Relaxed structures from a DFT study of BP (F-43m) with Be on 3.12% of the B sites (1.3×10²¹ cm⁻³); periodic array of neutral dopants, at the undoped r2SCAN lattice

They can include metastable forms, forms that only their symmetry keeps from distorting, and reference structures, such as a clean host or a free molecule. Many lattices were held, and may come from another functional.

A doped cell (31 B, 1 Be and 32 P atoms), relaxed in r2SCAN on the undoped crystal's lattice:
64
Lattice="9.0723 0 0 0 9.0723 0 0 0 9.0723" pbc="T T T"
B 2.283 2.28 0.008
B 6.792 6.788 0.008
P 5.675 1.13 1.131
P 3.411 3.408 1.13
P 7.941 3.397 1.131
P 1.134 5.671 1.131
P 5.664 5.66 1.13
P 3.4 7.938 1.131
P 1.178 1.175 1.176
P 7.897 7.894 1.176
B 2.283 0.007 2.281
B 0.01 2.28 2.281
B 4.538 2.265 2.265
B 2.268 4.535 2.265
B 6.807 4.534 2.265
B 4.537 6.804 2.265
B 9.065 6.788 2.28
B 6.792 9.061 2.281
P 3.411 1.129 3.409
P 7.941 1.13 3.398
P 1.132 3.408 3.409
P 5.673 3.398 3.399
P 3.402 5.67 3.399
P 7.943 5.66 3.409
P 1.134 7.938 3.397
P 5.663 7.939 3.409
B 2.268 2.265 4.535
B 6.807 2.265 4.535
B 0.001 4.534 4.535
B 4.538 4.534 4.535
B 2.268 6.804 4.534
B 6.807 6.804 4.535
B 0.001 9.07 4.535
B 4.537 9.071 4.535
P 1.134 1.13 5.672
P 5.663 1.129 5.661
P 3.402 3.398 5.671
P 7.943 3.408 5.661
P 1.132 5.66 5.661
P 5.673 5.67 5.67
P 3.411 7.939 5.661
P 7.941 7.938 5.672
B 6.792 0.007 6.789
B 4.537 2.265 6.804
B 9.065 2.28 6.789
B 2.268 4.534 6.804
B 6.807 4.535 6.804
B 0.01 6.789 6.789
B 4.538 6.804 6.804
B 2.283 9.061 6.789
P 3.4 1.13 7.939
P 7.897 1.175 7.894
P 1.134 3.397 7.938
P 5.663 3.409 7.94
P 3.411 5.66 7.94
P 7.941 5.671 7.939
P 1.179 7.894 7.894
P 5.675 7.938 7.938
B 6.792 2.28 9.062
B 0.001 4.534 9.071
B 4.537 4.534 9.071
B 2.283 6.789 9.062
Be 0.001 9.07 9.071
B 4.538 9.07 9.071
